Q: What does DFT-PBEsol give for CdGa2As2 (Cmmm) (remark: doubtful: it includes the strain energy of another functional's geometry)?
A: The formation energy from the elements is 0.11 eV/atom.

Q: What does DFT (LDA) give for SrSc2SnO6 (R32)?
A: The formation energy from the elements is -3.04 eV/atom.

Q: What does rev-vdW-DF2 give for GeBi2Se2Te2 (R3m)?
A: The formation energy from the elements is -0.24 eV/atom.

Q: What does DFT-r2SCAN give for Zn2SSe (P3m1)?
A: The formation energy from the elements is -0.91 eV/atom.

Task: estimate the DFT-PBE result for Ru2CoNiAl4 (R-3m).
Answer: formation energy from the elements -0.66 eV/atom

Q: What does DFT (LDA) give for LaYAl2O6 (I-42m) (remark: doubtful: it includes the strain energy of another functional's geometry)?
A: The formation energy from the elements is -3.66 eV/atom.

Task: estimate the DFT-PBEsol result for Sc5Al2As7 (C2/m).
Answer: formation energy from the elements -1.00 eV/atom

Q: What does PBE+U give for EuSrSiS4 (P21/m)?
A: The formation energy from the elements is -1.85 eV/atom.

Task: estimate the DFT-PBEsol result for Sr2HfTiO6 (I4/m) (remark: doubtful: it includes the strain energy of another functional's geometry).
Answer: formation energy from the elements -3.36 eV/atom

Q: What does PET-OMat-S (machine-learned potential) give for NbZrTiN3 (P3m1)?
A: The formation energy from the elements is -1.49 eV/atom.

Q: What does MACE-MPA-0 (machine-learned potential) give for NbTiSi4 (C2/m)?
A: The formation energy from the elements is -0.51 eV/atom.

Q: What does DFT (LDA) give for Sc2GeSnO6 (R3) (remark: doubtful: it includes the strain energy of another functional's geometry)?
A: The formation energy from the elements is -2.75 eV/atom.

Task: estimate the DFT (LDA) result for LiMn2Te4 (Fd-3m) (remark: doubtful: it includes the strain energy of another functional's geometry).
Answer: formation energy from the elements -0.14 eV/atom

Q: What does MACE-MPA-0+D3(BJ) (machine-learned potential) give for Ga2TeSe (R3m)?
A: The formation energy from the elements is -0.45 eV/atom.

Q: What does DFT-r2SCAN give for lanthanum tantalate (P-4m2) (remark: doubtful: it includes the strain energy of another functional's geometry)?
A: The formation energy from the elements is -3.20 eV/atom.

Q: What does DFT-PBEsol give for TaVO5 (I4mm)?
A: The formation energy from the elements is -2.45 eV/atom.

Q: What does rSCAN give for SiGe15 (P3m1) (remark: doubtful: it includes the strain energy of another functional's geometry)?
A: The formation energy from the elements is 0.02 eV/atom.

Q: What does SevenNet-0+D3(BJ) (machine-learned potential) give for ZnSnO2 (Imma)?
A: The formation energy from the elements is -1.23 eV/atom.

Q: What does DFT-PBEsol give for Ta2NbWS8 (P-1)?
A: The formation energy from the elements is -0.82 eV/atom.

Q: What does r2SCAN+rVV10 give for PbSi2C2Sn (Imm2) (remark: doubtful: it includes the strain energy of another functional's geometry)?
A: The formation energy from the elements is 0.28 eV/atom.

Task: estimate the MACE-MPA-0 (machine-learned potential) result for La2BiAlO6 (P4/mmm).
Answer: formation energy from the elements -2.52 eV/atom

Task: estimate the DFT (LDA) result for CuAu-ordered GaAlN2 (P-4m2) (remark: doubtful: it includes the strain energy of another functional's geometry).
Answer: formation energy from the elements -1.28 eV/atom

Task: estimate the DFT (LDA) result for Ga4Al2N3As3 (P3m1).
Answer: formation energy from the elements -0.43 eV/atom

Q: What does DFT-PBE give for PdFe (Pm-3m) (remark: not the ground state)?
A: The formation energy from the elements is 0.06 eV/atom.

Task: estimate the r2SCAN+rVV10 result for RbMgBO3 (P63/mmc).
Answer: formation energy from the elements -2.56 eV/atom

As measured, GaAs (F-43m) has a formation enthalpy of -17 kcal/mol (298 K).
Q: What does MS2 give for zinc-blende GaAs (F-43m)?
A: The formation energy from the elements is -0.34 eV/atom.

Experimentally, ZrTiO4 (Pbcn) has a formation enthalpy of -2024.1 kJ/mol (298 K).
Task: estimate the DFT-PBE result for zirconium titanate (P-4m2).
Answer: formation energy from the elements -3.09 eV/atom

Q: What does DFT-PBEsol give for Cs2BiAsO4 (C2)?
A: The formation energy from the elements is -1.28 eV/atom.

As measured, Ni2In3 (P-3m1) has a formation enthalpy of -103.6 kJ/mol (298.15 K, experimental value quoted from Schmid).
Q: What does DFT-PBEsol give for Ni2In3 (P-3m1)?
A: The formation energy from the elements is -0.22 eV/atom.

Q: What does DFT-r2SCAN give for BiAlO3 (Imma)?
A: The formation energy from the elements is -2.29 eV/atom.

Task: estimate the SevenNet-0 (machine-learned potential) result for CsLi2CuS2 (P-6m2).
Answer: formation energy from the elements -0.15 eV/atom

Task: estimate the DFT-PBE result for HfFeGe (P-62m) (remark: doubtful: it includes the strain energy of another functional's geometry).
Answer: formation energy from the elements -0.46 eV/atom